* LiPbBr3 (space group R3c), gap: HSE06, wavelength: 589, thickness: 500: an independent-particle absorption spectrum with spin-orbit coupling (PBE, with HSE06's shift) calculated optical absorption edge minus bandgap (with SOC) 0.07 eV, spread of the absorption onset energy E_onset between polarisations (with SOC) 0.00 eV, optical absorption coefficient at 589 nm including spin-orbit coupling 0.00 per μm, upper limit of solar power conversion efficiency (PCE) for a 500 nm film with SOC included 1.4 %, n(589 nm) with SOC 2.32, birefringence Δn at 589 nm including spin-orbit coupling 0.081
* MgSn2P2 (space group R-3m): rev-vdW-DF2 formation enthalpy -0.27 eV atom⁻¹
* LaIr2SnSi (space group P4/nmm): r²SCAN total magnetic moment per atom 0.00 μB per atom
* PaUO4Cl2 (space group P21/m): r2SCAN+rVV10 formation enthalpy -3.26 eV atom⁻¹
* Rb2ScF5 (space group P4/mmm): r2SCAN+rVV10 total magnetic moment per atom 0.00 μB per atom
* Ag2BaSnSe4 (space group I222): r²SCAN atomic volume 28.6 Å³ per atom; vs measured: volume 27.81 Å³/atom (298 K, diffraction)
* LaCo4B (space group P6/mmm), without spin polarization: r²SCAN atomic volume 12.5 Å³ per atom
* SrRh3Pb2 (space group P6/mmm): r²SCAN formation enthalpy -0.30 eV atom⁻¹
* LuAl3Se6 (space group P-31c): r2SCAN+rVV10 D_calc 3.58 g/cm3, energy relative to competing phases 29 meV atom⁻¹, cohesive energy per atom 4.44 eV atom⁻¹
* grattarolaite (Fe3O3(PO4)), element: Fe: PBEsol+U+V mean U_LR 6.38 eV, average intersite interaction V with the ligands from linear-response theory 1.34 eV, d character of the VBM (PBEsol+U+V) 12 %
* LiCaCl3 (space group Cmc21): GGA-PBE total magnetic moment per atom 0.00 μB per atom
* Ta2O4IBr (space group Amm2): r2SCAN+rVV10 formation enthalpy -2.45 eV atom⁻¹